First-principles data

[r2SCAN+U] triclinic LuFe2O4 (space group P1): site magnetic moment (max.) = 3.86 Bohr magnetons, μ0M = 0.00 T, energy of the lowest non-ferromagnetic order relative to the ferromagnetic state = -46 meV per magnetic atom [experimental value: LuFe2O4 (R-3m): net moment = 0.414 μB/atom (a saturated moment, from the magnetisation)]
[r2SCAN meta-GGA] half-Heusler ScPdBi (space group F-43m): mass density = 8.84 g cm⁻³, energy relative to the most stable decomposition products = -148 meV per atom, E_coh per atom = 4.38 eV/atom